Simulation summary

Calculations on AlTaO$_{4}$ in C2/m, No. 12 with PET-OMAD-S (machine-learned potential) yield an atomic volume of 12 Å³/atom. In the lab, AlTaO4 (C2/m) shows a volume of 11.73 Å³/atom (diffraction).

Calculations on Ag$_{3}$Cu$_{3}$Sn$_{2}$ in Amm2, No. 38 (+1% uniaxial strain along [010]) with SevenNet-0 (machine-learned potential) yield an atomic volume of 17 Å³/atom.

With rev-vdW-DF2, we obtain for Al3B5P8 in Pmm2 an atomic volume of 18 Å³/atom.

With r²SCAN, we obtain for GeScSbSe2Te2 in I-4m2 an atomic volume of 28 Å³/atom.

Calculations on HfSi3C4 in P3m1 (at 10 GPa) with r²SCAN yield an atomic volume of 11 Å³/atom.

Calculations on TaNb$_{2}$AsO$_{10}$ in P4mm, No. 99 with SevenNet-l3i5 (machine-learned potential) yield an atomic volume of 18 Å³/atom.

With LDA, we obtain for Ba$_{2}$TiPbO$_{6}$ in Fm$\bar{3}$m, No. 225 an atomic volume of 14 Å³/atom.

Calculations on Fe$_{8}$PtNi$_{3}$ in P$\bar{3}$m1, No. 164 with MACE-MPA-0 (machine-learned potential) yield an atomic volume of 12 Å³/atom.